Cd2ZnS3 (Cmc2_1, No. 36) by r²SCAN => volume 23.3 Å^3/atom
AgAl3As2Te2 (Fmm2, No. 42) by r²SCAN => volume 26.5 Å^3/atom
Zr4Ga2S (C2/m) by r²SCAN => volume 19.5 Å^3/atom
KMgAs (P4/nmm, No. 129) by HSE => volume 26.9 Å^3/atom
Y3PdO (Pnma, No. 62) by r²SCAN => volume 20.7 Å^3/atom
Ni2Pd3 (C2/c) by r²SCAN => volume 13.5 Å^3/atom
ordered Hf0.75Ti0.25N (R-3m, No. 166) by r²SCAN => volume 11.1 Å^3/atom
BaMn2Sb2 (I4/mmm, No. 139) by r²SCAN => volume 28.2 Å^3/atom
LaMg6In6 (Immm) by r²SCAN => volume 24.0 Å^3/atom
Cr4SiSe8 (F-43m, No. 216) by r²SCAN => volume 21.7 Å^3/atom
TbPO4 (P2_1/c, No. 14) by r²SCAN => volume 11.4 Å^3/atom; vs measured: TbPO4 (I41/amd): volume = 12.13 Å³/atom (diffraction)
ZnScGaO4 (P4322) by r2SCAN+rVV10 => volume 11.0 Å^3/atom
Pt5Cu2Ge (Cmmm) by r²SCAN => volume 14.3 Å^3/atom
Y3Se2S2 (C2/m, No. 12) by r²SCAN => volume 25.6 Å^3/atom
Ga4GeSb2Se (I-4, No. 82) by r2SCAN+rVV10 => volume 25.9 Å^3/atom
Ta2VC3 (P-3m1, No. 164) by r²SCAN => volume 10.5 Å^3/atom